Simulation summary

HgZn4S3Se2 in Imm2, -2.4% biaxial strain in the (100) plane by r2SCAN => volume 21.4 Å³/atom
K2HgSnS4 in C2 by r2SCAN => density 3.898 g/cm³, mean distance to the nearest neighbour 2.595 Å, lattice constant a 10.09 Å, lattice constant b 8.321 Å, lattice constant c 7.154 Å, β of the conventional cell 131.8 °
NbIr in P4/mmm, tetragonal, ε_[001] = +2%, uniaxial by PBEsol (remark: doubtful: two programs disagree under PBEsol) => refractive index at 589 nm 3.973, extinction coefficient at 589 nm 3.446
ilmenite-type zinc metasilicate in R-3, rhombohedral, +1% (10-10) biaxial strain by PBEsol+D3 => electron effective mass 0.34 m_e
Ni<sub>2</sub>C in P4<sub>2</sub>/mnm, tetragonal by OFR2 => density of states within about 0.2 eV of the Fermi level 0.369 states/eV per atom
YNaGe<sub>2</sub>S<sub>4</sub> in P2/m, monoclinic by r2SCAN => volume 21.1 Å³/atom
Ta<sub>4</sub>Pt<sub>5</sub>Pd in P4/mmm, tetragonal by HSE06 => volume 15.9 Å³/atom
RbPbI<sub>3</sub> (rubidium lead triiodide) in R-3c, rhombohedral by PBEsol => formation energy -1.14 eV/atom
HgZn<sub>3</sub>S<sub>2</sub>Se<sub>2</sub> in R3m, rhombohedral, +2% (0001) biaxial strain by Stillinger-Weber (force field) => energy relative to the unstrained cell 6.302 meV/atom, mean in-plane stress, positive in tension 2.279 GPa
Fe<sub>3</sub>Co<sub>3</sub>PdNi<sub>5</sub> in Pmm2, orthorhombic by PET-OMat-S (machine-learned potential) => bulk modulus 162 GPa
CaC2 in I4/mmm, +3% biaxial strain in the (001) plane by SevenNet-0+D3(BJ) (machine-learned potential) => volume 16.5 Å³/atom [measured: unstrained CaC2 (P-1): volume 16.32 Å³/atom (diffraction)]
CsAuHgSe2 in Cmme by PBEsol => volume 30.6 Å³/atom